At the rev-vdW-DF2 level, WMo$_{3}$S$_{6}$Te$_{2}$ in Imm2 (+1.5% biaxial strain parallel to (010)) shows a volume per atom of 20.6 Å³ per atom.
When SiC (P63mc) is measured, the volume is 10.36 Å³/atom (6-layer polytype, diffraction). According to Vashishta (force field), 6H-silicon carbide (starting from the P63mc structure) has a volume per atom of 10.3 Å³ per atom.
At the DFT (PBEsol) level, InGa$_{2}$N$_{3}$ in Imm2 shows a volume per atom of 12.6 Å³ per atom.
At the PET-OMat-S (machine-learned potential) level, CrB-type CuZr (+1.5% biaxial strain parallel to (100)) shows a volume per atom of 17.7 Å³ per atom.
According to PET-OMAD-S (machine-learned potential), Sr2NbTiO6 in P4/mmm (+1% uniaxial strain along [001]) has a volume per atom of 12.5 Å³ per atom.
According to SevenNet-0 (machine-learned potential), Sr2RuNbO6 in P4/mmm (+2% uniaxial strain along [001]) has a volume per atom of 13.3 Å³ per atom.
At the PET-OMat-S (machine-learned potential) level, BSb in F-43m shows a volume per atom of 18.3 Å³ per atom.
According to PBE+D3(BJ), Zr$_{4}$SSe$_{6}$Te in P3m1 (-1% biaxial strain parallel to (0001)) has a volume per atom of 24.1 Å³ per atom.